Calculated properties

## paraelectric lithium niobate
MACE-MPA-0 (machine-learned potential) results
volume: 11.2 Å³/atom
experiment: volume = 10.29 Å³/atom (diffraction)

## cubic BaSnO3 (space group Pm-3m)
r2SCAN results
volume: 14.1 Å³/atom
experiment: volume = 13.87 Å³/atom (diffraction)

## PbLi3NaO4 (space group P-1, no. 2)
PBEsol results
remark: doubtful: a reported test of magnetic order or of stability may not show what is said of it
volume: 11.1 Å³/atom

## CuSbS2 (copper antimony disulfide) (space group Pmn2_1, no. 31)
PET-MAD-S 1.6 (machine-learned potential) results
remark: doubtful: it relaxed to a cell whose proportions differ from the given one's by over 8%
volume: 22.6 Å³/atom
experiment: CuSbS2 (Pnma): volume = 20.70 Å³/atom (diffraction)

## Ge5Si4C3 (space group Cm, no. 8)
MACE-MPA-0 (machine-learned potential) results
volume: 15.9 Å³/atom

## 6H-zinc sulfide
PBE results
volume: 20.1 Å³/atom
experiment: ZnS (10-layer polytype, P63mc): volume = 19.76 Å³/atom (diffraction)

## HfZr3Al12 (space group Amm2)
MACE-MPA-0 (machine-learned potential) results
volume: 17.1 Å³/atom

## AlTi2Si2Ge (space group C2, no. 5)
PW91 results
volume: 15.3 Å³/atom

## In2AsP (space group P-4m2, no. 115)
PBE results
volume: 28.0 Å³/atom

## Cu2InAlO4 (space group C2/m)
PBEsol results
volume: 11.7 Å³/atom

## Cd2AsBr (space group R3m, no. 160)
PET-OMat-S+D3(BJ) (machine-learned potential) results
volume: 30.9 Å³/atom

## TiCl4 (titanium tetrachloride) (space group P2/c, no. 13)
PET-MAD-S 1.6+D3(BJ) (machine-learned potential) results
volume: 24.8 Å³/atom
experiment: TiCl4 (P21/c): volume = 29.62 Å³/atom (150 K, diffraction)

## BiIn2Ni6Sb (space group Pmm2, no. 25)
SevenNet-l3i5 (machine-learned potential) results
volume: 16.3 Å³/atom

## ZnMgF4 (space group I4_1md, no. 109)
PBEsol results
volume: 11.3 Å³/atom

## RuNbTi4C3N3 (space group Pm, no. 6)
LAK results
volume: 10.4 Å³/atom

## Zr2NiZnAl2 (space group C2/m)
PBEsol results
volume: 16.5 Å³/atom

## W2CdZn5N8 (space group P1, no. 1)
PBEsol results
volume: 12.6 Å³/atom

## H4NBr phase IV
PET-OMAD-S+D3(BJ) (machine-learned potential) results
volume: 10.0 Å³/atom
experiment: volume = 10.67 Å³/atom (diffraction)

## tetragonal zirconia
r2SCAN results
volume: 11.3 Å³/atom
experiment: volume = 11.16 Å³/atom (diffraction)

## antifluorite lithium selenide (space group Fm-3m, no. 225)
WC results
volume: 18.0 Å³/atom
experiment: volume = 18.05 Å³/atom (diffraction)

## WNbTaSe6 (space group Cm, no. 8)
PBE+D3(BJ) results
volume: 20.6 Å³/atom

## GaAlIn2P3As (space group Amm2, no. 38)
WC results
volume: 23.4 Å³/atom

## SiGe3 (space group P-4m2)
PBEsol results
volume: 22.0 Å³/atom

## Al2NP (space group Pmc2_1, no. 26)
PET-OMat-S (machine-learned potential) results
volume: 15.0 Å³/atom

## TaZr2C3 (space group P-3m1, no. 164)
PBEsol results
volume: 12.1 Å³/atom

## InScN2 (space group I4_1/amd, no. 141)
PET-OMat-S (machine-learned potential) results
volume: 12.3 Å³/atom

## Al2GaB3N3P3 (space group P31m)
MACE-MPA-0 (machine-learned potential) results
volume: 11.9 Å³/atom

## WP2 (space group Cmc21)
PBE results
volume: 14.9 Å³/atom
experiment: volume = 14.64 Å³/atom (diffraction)

## GaAl3Sb4 (space group P3m1, no. 156)
MACE-MPA-0 (machine-learned potential) results
volume: 29.9 Å³/atom

## Mg2H4MoWO10 (space group P1, no. 1)
PBEsol results
volume: 11.8 Å³/atom

## Sn3SSe5 (space group P31m, no. 157)
rev-vdW-DF2 results
volume: 25.7 Å³/atom

## Ni2AlAs (space group Pmn21)
LDA results
volume: 12.6 Å³/atom